| Compound | Symmetry | System | experiment | Method | Remark | Result |
|---|---|---|---|---|---|---|
| ordered Cd0.4Hg0.2Zn0.4Te | #119 | - | - | PET-MAD-S 1.6+D3(BJ) (machine-learned potential) | - | lowest Γ-point phonon frequency excluding acoustic modes (imaginary reported as negative) 25.22 cm^-1 |
| C26H26S2 | #2 | at 4 GPa | - | HSE06+D3(BJ) | doubtful: the cell isn't fully relaxed | calculated E_g (direct) 2.865 eV; orientationally averaged effective hole mass (harmonic average) 1.162 m_0 |
| VS | Pnma | -1.6% uniaxial strain along [100] | - | r²SCAN | - | longest V bond length in the first coordination shell 2.521 Å |
| K2MnBr4 | #139 | - | - | LDA | not the ground state | electron effective mass 1.17 m_0 |
| 15R-silicon carbide | - | -0.8% uniaxial strain along [1-100] | unstrained SiC (P3m1): volume = 10.34 Å³/atom (diffraction) | MEAM (force field) | - | volume 10.3 Å^3/atom |
| Ti3Br2Cl4 | #156 | - | - | LDA | - | calculated electronic band gap 0.34 eV |
| RuPN | P21/c | - | - | PBEsol | - | formation enthalpy -0.22 eV atom⁻¹ |
| NiAg2CuIn2 | P3m1 | - | - | MACE-MPA-0 (machine-learned potential) | - | volume 17.0 Å^3/atom |
| NbW2S6 | #8 | - | - | vdW-DF2 | doubtful: it includes the strain energy of another functional's geometry | formation enthalpy -0.90 eV atom⁻¹ |
| PuIr3B2 | #191 | - | - | r²SCAN | doubtful; without LO-TO splitting | highest optical phonon frequency at Γ 660 cm^-1 |
| ordered MgSn0.75Ge0.25As2 | #1 | +2% uniaxial strain along [001] | - | HSE06 | - | longest Ge bond length in the first coordination shell 2.454 Å; average lateral strain -0.597 % |
| anti-CdI2-type dititanium oxide | - | -2% uniaxial strain along [1-100] | - | CHGNet 0.3.0 (machine-learned potential) | - | volume 12.5 Å^3/atom |